Calculated properties

[PET-OMAD-S (machine-learned potential)] Al7 As1 In1 N5 P2 (space group Pm, No. 6) (remark: without LO-TO splitting): top zone-centre optical mode = 720 cm⁻¹
[optB86b-vdW] Mg1 Pd2 (space group Fd-3m, No. 227) (remark: doubtful): density of states within about 0.2 eV of the Fermi energy = 0.580 states/eV per atom
[PBEsol] Br5 Cl1 Lu1 Rb3 (space group P1, No. 1): cell volume per atom = 37.7 A^3/atom
[SOGGA] Ni1 P2 W1 (space group P63/mmc, No. 194): cell volume per atom = 13.1 A^3/atom
[vdW-DF-cx] Ba2 H4 Pd1 (space group I4/mmm, No. 139) (remark: doubtful): harmonic average of the effective mass of holes over crystal directions = 2.634 m0
[HSE06] Ag1 Zr3 (space group I4/mmm, No. 139): cell volume per atom = 21.4 A^3/atom [lab value: Ag1 Zr3 (P4/mmm): volume = 20.78 Å³/atom (diffraction)]
[BLYP] KMgBN2 (space group I-4m2) (remark: without LO-TO splitting): top zone-centre optical mode = 1625 cm⁻¹
[HISS] O8 P1 Sr3 V1 (space group R3m, No. 160): me* = 4.60 m0
[PBEsol] wurtzite-derived Mg2PN3, +0.5% uniaxial deformation along [001]: low-frequency dielectric constant = 9.7
[DD-PBE0] LaAuSe2 (space group C2/m), on the lattice of LaAuS2: computed direct band gap = 1.995 eV
[HSE06] Ba1 Bi1 Ca1 Sn1 (space group Pmmm, No. 47): density of states within about 0.2 eV of the Fermi energy = 0.409 states/eV per atom, mean Fermi speed = 8.888 10⁵ m/s
[PBEsol] ordered Ga0.5Al0.5N (space group R-3m, No. 166), +0.8% uniaxial deformation along [11-20]: computed direct band gap = 2.677 eV
[PET-OMat-S (machine-learned potential)] Hf1 Nb2 O10 W1 (space group P4mm, No. 99): G_VRH = 30.17 GPa, VRH-averaged elastic modulus E = 82.65 GPa, Poisson's ratio (Voigt–Reuss–Hill average) = 0.370
[B1WC] Cd2SiO4 (space group I-42d): computed direct band gap = 2.983 eV
[r2SCAN-L] Pd (space group Fm-3m), -1.6% uniaxial strain along [111]: cell volume per atom = 15.2 A^3/atom [lab value: unstrained Pd (Fm-3m): volume = 14.75 Å³/atom (diffraction)]
[PBEsol] Cd4 N6 Nb1 Ta1 (space group C2, No. 5): G_VRH = 33.09 GPa, VRH-averaged elastic modulus E = 91.40 GPa, Poisson's ratio (Voigt–Reuss–Hill average) = 0.381, longitudinal sound velocity vl (polycrystalline) = 4.737 km/s, transverse acoustic velocity vT in polycrystalline form = 2.077 km/s